Calculated properties

CdTeI (C2/m) by r²SCAN+rVV10 -> atomic volume 37.1 Å³/atom
Sc₆Fe₂Hg (Immm) by r²SCAN -> atomic volume 20.6 Å³/atom
clinohedrite (CaZnSiO₄·H₂O) by r²SCAN -> atomic volume 10.7 Å³/atom [measured: volume 10.56 Å³/atom (diffraction)]
CoNb₂O₆ (cobalt(II) niobate) (P4₂/mnm) by r²SCAN -> atomic volume 11.4 Å³/atom [measured: CoNb2O6 (Pbcn): volume 11.32 Å³/atom (diffraction)]
Ag2MgO4 (I41/amd) by r²SCAN+U -> atomic volume 13.4 Å³/atom
Cd₃Ru₂O₉ (P-1) by r²SCAN -> atomic volume 13.4 Å³/atom
Mn3Fe (Pmmm) by r²SCAN+rVV10 -> atomic volume 13.0 Å³/atom
Ti₄Re₃Al (Pmmm) by r²SCAN -> atomic volume 15.2 Å³/atom
K₃Hg₄F₁₂ (Im-3) by r²SCAN+rVV10 -> atomic volume 17.7 Å³/atom
Sr(OH)₂ (strontium dihydroxide) (Pnma) by HSE06+D3 -> atomic volume 11.2 Å³/atom
ScTaC (P-3m1) by GGA-PBEsol -> atomic volume 15.1 Å³/atom
Zn₃BeS₄ (R3m) by B3LYP -> atomic volume 19.2 Å³/atom
Li₂ZrWO₆ (R3) by r²SCAN -> atomic volume 10.7 Å³/atom
Sr₂MgReO₆ (C2/m) by r²SCAN -> atomic volume 12.2 Å³/atom [measured: Sr2MgReO6 (I4/mmm): volume 12.30 Å³/atom (diffraction)]
Sc₂Ni₃ (I4/mmm) by r²SCAN -> atomic volume 14.5 Å³/atom
TiPt₈ (I4/mmm) by r²SCAN -> atomic volume 15.2 Å³/atom [measured: volume 14.96 Å³/atom (diffraction)]